First-principles data

Crystal  Space group  Case  measured  Functional  Remark  Result
FeCo2  -  (0001) film, about 12 Å thick ({111} on the underlying cubic axes), with Ir for the outermost Co  -  GGA-PBE  -  total magnetic moment per atom 1.2 Bohr magnetons per atom
CuAl$_2$  I4/mmm, tetragonal  substitutional platinum on the copper site, site fraction 1/9  -  PBE+D3(BJ)  -  cell parameter a 2.747 Å; lattice constant c 11.23 Å; ⟨d⟩ from the doped site to its 12 NNs 2.681 Å; volume change per atom 0.746 %
HfTi$_2$MoN$_4$  P3m1, trigonal  substitutional zirconium on the hafnium site, site fraction 1/4  -  GGA-PBE  -  cell parameter a 2.972 Å; lattice constant c 10.74 Å; ⟨d⟩ from the doped site to its 6 NNs 2.268 Å; volume change per atom 0.229 %
LiNbO3-type MgSiO$_3$  -  neutral silicon vacancy, 40-atom host supercell  -  DFT-LDA  -  total magnetic moment per cell 4 Bohr magnetons; largest on-site spin moment 0.461 Bohr magnetons
ordered Ge$_{0.75}$Si$_{0.25}$  P3m1, trigonal  neutral antisite germanium on the silicon sublattice (site 2 of 2), Si-rich case, periodic cell with 32 atoms  -  RPBE  doubtful: it includes the strain energy of another functional's geometry  E$_{form}$ -0.1 eV
CrFeO$_3$  R-3, rhombohedral  substitutional cadmium on the iron site, site fraction 1/8  undoped CrFeO3 (alloy, R-3c): band gap 1.67 eV (diffuse reflectance at room temperature)  r²SCAN  -  theoretical largest energy gap near the Fermi level 0.781 eV; theoretical occupied-unoccupied gap 0.000 eV
GaBNP  P-6m2, hexagonal  -  -  PBE+D3(BJ)  -  cell parameter a 3.199 Å; lattice constant c 6.719 Å
Al$_3$P$_2$As  I-4m2, tetragonal  (100) slab, 9.9 Å thick layer  -  HSE06@PBE  -  conduction band minimum below the vacuum level 4.4 eV
ordered AlAs$_{0.5}$Sb$_{0.5}$  R3m, rhombohedral  (11-20) slab, 6.3 Å thick layer  -  DFT-LDA  doubtful: it includes the strain energy of another functional's geometry  surface energy per unit area 0.8 J/m2
ZnPS3  C2/m  sheet, 2 layers  -  PBE+D3(BJ)  -  electron effective mass 0.24 m_e
YInScAlN$_4$  Cm, monoclinic  -  -  PET-OMat-S (machine-learned potential)  -  volume per atom 15 Å3/atom
beta-Ga$_2$O$_3$  -  -  smallest direct gap 4.9 eV (β, ARPES)  GLLB-SC  -  theoretical E$_g$^dir 4.554 eV
Fe2Si  I4/mmm  -  -  GGA-PBEsol  -  total magnetic moment per atom 0.8 Bohr magnetons per atom
ordered Zn$_{0.25}$Cd$_{0.75}$Te  P-43m, cubic  -  -  DFT-LDA  -  theoretical density 6.013 g cm⁻³; mean distance to the closest neighbouring atom 2.679 Å; cell parameter a 6.317 Å; average distance from Zn to its 4 nearest neighbors 2.621 Å; average distance from Cd to its 4 nearest neighbors 2.776 Å
Hf$_2$TiVO$_8$  Pm, monoclinic  neutral hafnium vacancy (site 2 of 2), 24 atoms per supercell, pure elements as reference  -  GGA-PBE  -  E$_{form}$ 12.6 eV
FeB-type TiSi  -  substitutional arsenic on the silicon site, site fraction 1/16  -  GGA-PBE  -  electronic density of states near the Fermi level (within about 0.4 eV) 0.430 states/eV per atom